First-principles data

MgYO (Cmce) | r²SCAN | V/N 21.0 Å³ per atom
Zr5CTe3 (Pnma) | GGA-PBEsol | magnetization M 0.00 Bohr magnetons per atom
Bi3YO6 (Ia-3) | r²SCAN | bulk modulus B 129 GPa
AlGaO3 (R-3) | evGW0 from r²SCAN | smallest direct gap from eigenvalue self-consistent GW0 7.55 eV; vs lab value: AlGaO3 (alloy, R-3c): band gap 6.45 eV (film, XPS energy-loss onset)
Ga11Cd12Ag12GdTe36 (010) surface (Cm) | r²SCAN+rVV10 | surface energy σ 0.35 J/m^2
Y16Pt7Ge8 (Pm), interstitial H | r²SCAN | binding energy Eb of one inserted H atom 0.97 eV | ΔV on adding one H atom 0.4 Å³ | total magnetic moment of the cell with one extra H atom relative to the pristine cell -0.85 Bohr magnetons
Bi2AsS2 (C2/m) | GLLB-SC | band gap calculated with the GLLB-SC functional 0.61 eV
BTe (C2/m) | HSE | ΔEf 0.09 eV per atom